When the yttrium aluminum oxide Y<sub>3</sub>AlO<sub>6</sub> (space group R3, no. 146) is calculated with DFT-PBEsol, the calculated smallest direct gap is 4.568 eV.
As measured, unstrained CoF2 (rutile, P42/mnm) has an ordered moment of 2.57 μB (powder, for Co, neutron diffraction). When CoF2 (space group P42/mnm) (+1.6% biaxial strain in the (001) plane, other dimensions held) is calculated with DFT (LDA), the largest atomic spin magnetic moment is 2.651 Bohr magnetons.
We ran PET-OMat-S (machine-learned potential) on Zr<sub>6</sub>CN<sub>5</sub> (space group P2/m, no. 10) and found that its bulk modulus is 233 GPa.
We ran DFT-PBE on the indium gallium nitride InGa<sub>3</sub>N<sub>4</sub> (space group Cm, no. 8) (+0.5% biaxial strain in the (100) plane) and found that its cell parameter a is 12.19 Å, its b lattice parameter is 3.320 Å, its unit cell dimension c is 5.773 Å, its ρ is 6.117 g/cm^3, its average nearest-neighbor distance ⟨d<sub>NN</sub>⟩ is 1.994 Å and its shortest Ga–neighbor distance in the first coordination shell is 1.944 Å.